Within DFT-LDA, HfTaB4 in P6/mmm is found to have a volume of 9.1 Å³ per atom.

Cd5MgSe4Te2 in P3m1 was studied in PBEsol+D3 (remark: doubtful: the gap is so narrow that the bands may be crossed or inverted), where its computed band gap equals 0.12 eV.

Within PET-OMat-S (machine-learned potential), Ta2O5 in Cmmm is found to have a volume of 14.1 Å³ per atom. Experimentally, Ta2O5 (Pmmm) has a volume of 12.73 Å³/atom (diffraction).

TiVGe2Si2 in C2 was studied in DFT (PBEsol), where its computed band gap equals 0.00 eV.

MgHf2O5 in Cmcm was studied in DFT (r2SCAN), where its mean electron effective mass equals 0.50 electron masses.

In2Ga5AlP8 in P3m1 was studied in MS0, where its formation energy equals -0.40 eV per atom.

Within PET-OMAD-S (machine-learned potential), Ti3Rh in Cmcm is found to have a lowest optical phonon at the zone centre (negative if imaginary) of 105.9 cm⁻¹.

Mg2SiO4 in P-3m1 (ε_biax = +1% in the (0001) plane) was studied in r²SCAN+D3(BJ)-ATM, where its volume equals 10.5 Å³ per atom. Experimentally, unstrained Mg2SiO4 (Pnma) has a volume of 10.33 Å³/atom (298 K, diffraction).

Within DFT (r2SCAN), BaCu2HfSe4 in I222 is found to have a hole mass (harmonic mean over directions) of 0.583 m_e.

NiAu5 in Cmmm was studied in hybrid DFT (HSE06), where its formation energy equals 0.08 eV per atom.

Within DFT (r2SCAN), LaAsO4 in I4_1/a is found to have a density of 5.767 g/cm³, a mean distance to the nearest neighbour of 1.831 Å, a lattice constant a of 5.190 Å, a lattice constant c of 11.88 Å and a mean distance from the As site to its 6 nearest neighbours of 2.161 Å. In the lab, it shows a = 5.169 Å (X-ray diffraction).

Within hybrid DFT (HSE06), PtAu4 in I4/m (ε_biax = +1.5% in the (100) plane) is found to have a volume of 17.1 Å³ per atom.

MgTiIrIn in F-43m was studied in PBEsol+DMFT, where its largest lasting moment of a d shell in the paramagnet equals 0.000 μB and its largest instantaneous moment of a d shell equals 1.644 μB.

Within r²SCAN+SOC, CrCdInF6 in P312 is found to have a largest spin moment on one atom of 2.849 μB and a largest orbital moment on one atom, in size of 0.026 μB.

Within hybrid DFT (HSE06), Pt3MoSe2Te6 in P3m1 (remark: doubtful: it includes the strain energy of another functional's geometry) is found to have a formation energy of -0.13 eV per atom.

MgGaBi in F-43m was studied in DFT (PBEsol), where its formation energy equals -0.04 eV per atom.